Calculated properties

CaMg7Ge4 (space group P-43m), on the lattice of CaMg7Si4
functional: PBE
computed E_g^dir: 0.494 eV

indium arsenide (space group P63mc), on the lattice of InP
functional: PBE
remark: doubtful: the gap is so narrow that the bands may be crossed or inverted
computed E_g^dir: 0.088 eV
expt.: InAs (wurtzite, P63mc): band gap 0.44 eV (nanostructure, 300 K, polarized photocurrent spectroscopy)

ScSb3Se2Te4, atomically thin sheet, +4.8% uniaxial strain in its plane, at right angles to a shortest lattice vector, other dimensions held
functional: HSE06
computed E_g^dir: 1.512 eV

Cd2HgS2Se (space group P3m1)
functional: LDA
remark: doubtful: the gap is so narrow that the bands may be crossed or inverted
computed E_g^dir: 0.017 eV